Simulation summary

compound, space group, system, method, volume [Å³/atom], experiment
β-trisilicon tetranitride, -, -2% (0001) biaxial strain, PET-OMat-S+D3(BJ) (machine-learned potential), 10.1, unstrained Si3N4 (P63/m): volume 10.42 Å³/atom (diffraction)
strontium diiodide, Pnma, uniaxial [100] strain of -1.5%, GGA-PBE, 44.7, unstrained SrI2 (Pnma): volume 42.38 Å³/atom (diffraction)
magnesium germanium nitride, R3m, -0.75% (0001) biaxial strain, MACE-MPA-0 (machine-learned potential), 12.4, -
ordered Hf0.5Zr0.5N, P-6m2, uniaxial [0001] strain of -1%, PET-MAD-S 1.6 (machine-learned potential), 11.7, -
C54 titanium digermanide, -, -, GGA-PBE, 16.2, volume 15.97 Å³/atom (diffraction)
ordered Mg0.2Zn0.8O, R3m, at a pressure of 20 GPa, GGA-PBE, 11.0, -
TiWCu2, P4/mmm, -, MACE-MPA-0 (machine-learned potential), 14.3, -
AlGaNSb, Pmm2, -, rev-vdW-DF2, 18.7, -